First-principles data

At the PBE level, HfMoCN (P3m1) shows a DOS within ~0.2 eV of E<sub>F</sub> of 0.369 states/eV per atom and an avg. Fermi velocity v<sub>F</sub> of 3.503 10⁵ m/s. According to LDA, Nb (Im-3m) (-1.5% biaxial strain in the (001) plane) has a DOS within ~0.2 eV of E<sub>F</sub> of 1.439 states/eV per atom, an avg. Fermi velocity v<sub>F</sub> of 5.817 10⁵ m/s, an E<sub>strained</sub> − E<sub>unstrained</sub> of 5.584 meV atom⁻¹ and an average in-plane stress (tensile positive) of -3.861 GPa. At the PBEsol level, HfN (P63/mmc) shows a DOS within ~0.2 eV of E<sub>F</sub> of 0.255 states/eV per atom, a direction-averaged Drude plasma frequency of 5.441 eV, an unscreened plasma energy in the basal plane of 3.768 eV, a Drude plasma energy ħω_p along the c axis of 7.772 eV, an orientation-averaged ρλ product of 12.46 10⁻¹⁶ Ω m² and a ρλ figure of merit for basal-plane transport of 27.54 10⁻¹⁶ Ω m². In experiments on HfN (Fm-3m), the plasma energy is 8.09 eV (film, 295 K, Drude-Lorentz fit to published optical spectra) and the plasma energy is 7.3 eV (film, 295 K, Drude-Lorentz fit to published optical spectra). At the LDA level, 4H-silver (pressurized to 2.5 GPa) shows a DOS within ~0.2 eV of E<sub>F</sub> of 0.265 states/eV per atom and an avg. Fermi velocity v<sub>F</sub> of 13.78 10⁵ m/s. At the r²SCAN+SOC level, WRu<sub>2</sub>Pt (Fm-3m) shows a DOS within ~0.2 eV of E<sub>F</sub> of 1.007 states/eV per atom and an avg. Fermi velocity v<sub>F</sub> of 3.705 10⁵ m/s. At the RPBE level, Pd (Fm-3m) shows a DOS within ~0.2 eV of E<sub>F</sub> of 2.099 states/eV per atom and an avg. Fermi velocity v<sub>F</sub> of 2.926 10⁵ m/s. According to r²SCAN+SOC, θ-tantalum nitride (P-6m2) (+1.5% strain applied along the [0001] axis) has a DOS within ~0.2 eV of E<sub>F</sub> of 0.017 states/eV per atom, an E<sub>strained</sub> − E<sub>unstrained</sub> of 5.993 meV atom⁻¹ and a σ (uniaxial, tension positive) of 11.80 GPa. According to PBEsol, Al<sub>4</sub>PN<sub>3</sub> (R3m) has a DOS within ~0.2 eV of E<sub>F</sub> of 0.137 states/eV per atom, a Hill-averaged shear modulus G<sub>H</sub> of 66.03 GPa, a polycrystalline Young's modulus (Hill) of 172.4 GPa, an elastic constant C<sub>11</sub> of 246.5 GPa, an elastic constant C<sub>12</sub> of 74.98 GPa and an elastic constant C<sub>13</sub> of 91.41 GPa. According to r2SCAN, ZrTaC<sub>2</sub> (P4/nmm) has a DOS within ~0.2 eV of E<sub>F</sub> of 0.219 states/eV per atom. At the LDA level, γ-TiAl (P4/mmm) (at 5 GPa) shows a DOS within ~0.2 eV of E<sub>F</sub> of 0.851 states/eV per atom and an avg. Fermi velocity v<sub>F</sub> of 3.907 10⁵ m/s. At the WC level, WRu<sub>2</sub>Ag (Fm-3m) shows a DOS within ~0.2 eV of E<sub>F</sub> of 0.942 states/eV per atom and an avg. Fermi velocity v<sub>F</sub> of 3.313 10⁵ m/s. According to PBEsol, cubic zirconium nitride has a DOS within ~0.2 eV of E<sub>F</sub> of 0.324 states/eV per atom, an avg. Fermi velocity v<sub>F</sub> of 10.43 10⁵ m/s, a direction-averaged Drude plasma frequency of 8.938 eV and an orientation-averaged ρλ product of 6.546 10⁻¹⁶ Ω m². As measured, ZrN (Fm-3m) has a plasma energy of 8.07 eV (at room temperature, by spectroscopic ellipsometry, on an epitaxial film).